[MACE-MPA-0 (machine-learned potential)] HfTiSe4 (P21/m) (remark: without LO-TO splitting): top zone-centre optical mode = 211 1/cm
[DFT (PBEsol)] Fe4GdSc (F-43m, #216), P = 12 GPa (remark: not the ground state): cell length a = 6.819 Å, crystallographic density D_x = 8.915 g/cm3, average nearest-neighbor distance ⟨d_NN⟩ = 2.545 Å, min. Fe–1NN distance = 2.404 Å, longest Fe bond length in the first coordination shell = 2.418 Å, relative volume change = -7.039 %
[PBE+D3(BJ)] MoS2Se2W (P-6m2, #187): m_e* = 0.63 m₀
[DFT (PBE)] In3GaAs4 (P-43m), +1.6% uniaxial strain along [111], other dimensions held: calculated energy band gap = 0.00 eV; vs experiment: unstrained In3GaAs4 (alloy, F-43m): band gap = 0.57 eV (13 K, photoluminescence)
[HSE06@PBE] cadmoselite (CdSe), +1% [0001] uniaxial strain: calculated lowest direct band-gap energy E_dir = 1.268 eV; vs experiment: unstrained CdSe (hexagonal, P63mc): band gap = 1.75 eV (293 K)
[DFT (PBE)] potarite (HgPd) (P4/mmm, #123), +1.5% isotropic strain within the (001) plane: cell length a = 3.130 Å, lattice constant c = 3.732 Å, crystallographic density D_x = 13.94 g/cm3, average nearest-neighbor distance ⟨d_NN⟩ = 2.895 Å, min. Pd–1NN distance = 2.895 Å, longest Pd bond length in the first coordination shell = 3.130 Å; vs experiment: HgPd (potarite, P4/mmm): density = 14.88 g/cm³ (measured on natural mineral); unstrained HgPd (potarite, tetragonal, P4/mmm): a = 3.02, c = 3.706 Å
[DFT (PBEsol)] B2Co2FeNi (Fmm2, #42), -2% isotropic strain within the (100) plane: cell length a = 4.254 Å, lattice parameter b = 6.910 Å, lattice constant c = 6.811 Å, crystallographic density D_x = 8.427 g/cm3, average nearest-neighbor distance ⟨d_NN⟩ = 2.086 Å, min. B–1NN distance = 2.078 Å
[HSE06@PBE] O2SbTl (P4mm, #99), (001) plane strained biaxially by -2.25%, remaining dimensions unchanged: calculated energy band gap = 1.32 eV
[DFT (PBE)] N2OZr2 (P21/m, #11): min. Zr–1NN distance = 2.020 Å, longest Zr bond length in the first coordination shell = 2.349 Å
[DFT (PBEsol)] Ge2O8SiSn (P3m1, #156): atomic volume = 21.6 Å^3/atom
[DFT (PBEsol)] C7Mo2Si5 (R3m, #160), P = 2 GPa: atomic volume = 10.9 Å^3/atom
[PBE+U] NaCr4F13 (I-4): max. atomic spin moment m_s = 2.900 μB